Simulation summary

Boltzmann equation in PET-OMat, on a structure that the potential relaxed and DFT didn't predicts that Hf$_7$CeO$_{16}$ in P2, No. 3 (temperature: 300) has a share of the lattice thermal conductivity that is tunnelling between modes at 300 K by the Boltzmann equation in a learned potential of 10.72 %, a share of the heat-carrying phonons' scattering that is by four-phonon collisions at 300 K by the Boltzmann equation in a learned potential of 4.5 %, a free path beyond which half of the heat is carried at 300 K by the Boltzmann equation in a learned potential of 34.8 nm, a lattice thermal conductivity along a at 300 K by the Boltzmann equation in a learned potential of 5.24 W/(m K), a lattice thermal conductivity along b at 300 K by the Boltzmann equation in a learned potential of 5.75 W/(m K) and a lattice thermal conductivity along c at 300 K by the Boltzmann equation in a learned potential of 5.09 W/(m K). DFT-r2SCAN gives Ti$_6$ScMgN$_8$ in Fm-3m, No. 225 a bulk modulus of 269 GPa. DFT-r2SCAN gives ordered Ge$_{0.75}$Si$_{0.25}$ in I-42d, No. 122 an electronic permittivity by r2SCAN of 14.63. DFT-r2SCAN gives VGaO$_4$ in P2$_1$2$_1$2$_1$, No. 19 (remark: without LO-TO splitting) a highest zone-center phonon frequency of 1013 cm-1. a learned potential, on a structure that the potential relaxed and DFT didn't gives Ti$_6$BN$_5$ in C2/m, No. 12 a volume by a learned potential, on a structure that it relaxed and DFT didn't of 9.65 Å³ per atom, a formation energy by a learned potential, on a structure that it relaxed and DFT didn't of -1.588 eV per atom and an energy above rivals by a learned potential, on a structure that it relaxed and DFT didn't of 76 meV per atom. r²SCAN+rVV10 gives SnGa$_3$CdP$_5$ in P1, No. 1 a computed band gap of 1.56 eV. HSE06+D3 gives Sc$_2$SiI$_2$ in R-3m, No. 166 a volume of 26.4 Å³/atom. r²SCAN+rVV10 predicts that Hg$_2$GeTe$_4$ in I-4, No. 82 (temperature: 300) has a lattice thermal conductivity along c at 300 K by the Boltzmann equation in r2SCAN of 0.78 W/(m K). Experiment gives it a thermal conductivity of 1 W/(m K) (polycrystal, 323 K, less the electrons' part).